First-principles data

CsCl-type CsBr in Pm-3m by r2SCAN+D3(BJ) (remark: doubtful) → hole conductivity effective mass (directional harmonic mean) 1.176 m_e
La$_{2}$Te$_{2}$S in P-3m1 by DFT (PBEsol) → computed minimum direct band gap 1.178 eV
ordered In$_{0.5}$Al$_{0.5}$P in P3m1, (0001)-plane biaxial strain: -3% by GFN1-xTB (tight binding) → E$_{strained}$ − E$_{unstrained}$ 19.55 meV atom⁻¹, direction-averaged in-plane stress σ$_{ip}$ (positive for tension) -4.566 GPa
α-LiMgN in F-43m by DFT-LDA → ΔH$_{f}$ -0.9 eV/atom
Ca2N in R-3m, +1.5% biaxial strain in the (0001) plane, other dimensions held by revPBE (remark: without LO-TO splitting) → maximum zone-center phonon frequency (no LO-TO splitting) 376 1/cm
beta-Sn in I4$_{1}$/amd, (001)-plane biaxial strain: +2.4% by r2SCAN meta-GGA (remark: without LO-TO splitting) → maximum zone-center phonon frequency (no LO-TO splitting) 111 1/cm [experimental value: unstrained Sn (beta-Sn, body-centred tetragonal, I41/amd): highest zone-centre phonon = 125.1 cm⁻¹ (300 K, Raman scattering)]
rock-salt AgBr by r2SCAN+D3(BJ) → atomic volume 24 Å^3/atom [experimental value: volume = 24.04 Å³/atom (diffraction)]
TaReMoP3 in P-6 by DFT (PBEsol) → atomic volume 14 Å^3/atom
SnSi$_{5}$ in I-4m2 by DFT-LDA → elastic stiffness constant C$_{33}$ 141.0 GPa, elastic stiffness constant C$_{44}$ 66.49 GPa, Hill-averaged Poisson ratio 0.232, Vickers hardness H$_{V}$ from an empirical formula 8.406 GPa, longitudinal wave speed c$_{L}$ in a polycrystal 6.912 km/s, transverse acoustic velocity v$_{T}$ in polycrystalline form 4.085 km/s
Li8I7Cl in Fm-3m by DFT (PBE) → hole conductivity effective mass (directional harmonic mean) 0.683 m_e
L11 PtCu in R-3m, (0001) in-plane biaxial strain of +3%, no out-of-plane cell relaxation by MEAM (force field) (remark: without LO-TO splitting) → maximum zone-center phonon frequency (no LO-TO splitting) 145 1/cm
ordered AlAs$_{0.5}$Sb$_{0.5}$ in P-4m2, (001)-plane biaxial strain: -1% by rSCAN (remark: without LO-TO splitting) → maximum zone-center phonon frequency (no LO-TO splitting) 371 1/cm